Calculated properties

zinc-blende ZnSe (F-43m), -1.5% biaxial strain in the (001) plane
functional: Stillinger-Weber (force field)
energy relative to the unstrained cell: 2.921 meV/atom
mean in-plane stress, positive in tension: -1.385 GPa

Hf₂ZrSiO₈ (Amm2)
functional: LDA
calculated band gap: 3.49 eV

MnFe₄Co₃ (Cmm2), +0.75% biaxial strain in the (001) plane
functional: MACE-MPA-0 (machine-learned potential)
volume: 11.7 Å³/atom

wurtzite beryllium oxide (P6₃mc), +1% uniaxial strain along [11-20]
functional: r²SCAN
calculated band gap: 8.32 eV
lab value: unstrained BeO (wurtzite, P63mc): band gap 10.6 eV

WO3 (Pm-3m)
functional: PBE
Poisson's ratio (Hill average): 0.270
longitudinal speed of sound in a polycrystal: 7.653 km/s
transverse speed of sound in a polycrystal: 4.293 km/s
elastic Debye temperature: 588.9 K
lab value: WO3 (phase not stated): Debye temperature 380 K (1 to 55 K, calorimetric, heat capacity)

AgGaOSe (R3m)
functional: LDA
density of states within about 0.2 eV of the Fermi level: 0.239 states/eV per atom

PtFe (Pm-3m), on the lattice of MnFe
functional: PBEsol
density of states within about 0.2 eV of the Fermi level: 1.265 states/eV per atom
mean Fermi velocity: 4.255 10⁵ m/s
spin polarisation near the Fermi level: -32.90 %
elastic constant C11: 400.5 GPa
elastic constant C12: 677.4 GPa
elastic constant C44: 309.9 GPa

MgCdZn₂S₄ (Amm2)
functional: HSE06@PBE
calculated smallest direct gap: 2.922 eV

C15 ZrFe₂
functional: PBEsol
density of states within about 0.2 eV of the Fermi level: 0.847 states/eV per atom
spin polarisation near the Fermi level: -14.38 %
largest spin moment on one atom: 1.737 μB
lab value: ordered moment 1.56 μB (MgCu2 type, for Fe)

Zr₃Co₃Ge₂Si (P6̄2m)
functional: PET-OMat-S (machine-learned potential)
remark: without LO-TO splitting
top optical phonon: 329 cm-1

thallium gallium telluride (TlGaTe₂), two-dimensional crystal, +1.5% uniaxial strain in its plane, at right angles to a shortest lattice vector
functional: HSE06@PBE
remark: doubtful
electron affinity: 3.84 eV

2H-LiNbS2 (P63/mmc)
functional: PBE
calculated band gap: 0.70 eV

ordered SnSe₀.₄Te₀.₆ (R3̄m), -2.4% uniaxial strain along [0001]
functional: PBEsol
calculated band gap: 0.00 eV

ordered Mg₀.₅Zn₀.₅O (P3m1), -1% biaxial strain in the (0001) plane
functional: MACE-MPA-0 (machine-learned potential)
energy relative to the unstrained cell: 1.611 meV/atom
mean in-plane stress, positive in tension: -2.166 GPa

ordered In₀.₅Ga₀.₅Sb (Pmmn), at 4 GPa
functional: PBEsol
volume: 23.9 Å³/atom

Sn₃SiGe₅C₉ (P31m), +2% biaxial strain in the (0001) plane
functional: PBEsol
hole mass (harmonic mean over directions): 0.341 m_e
energy relative to the unstrained cell: 12.33 meV/atom
mean in-plane stress, positive in tension: 7.442 GPa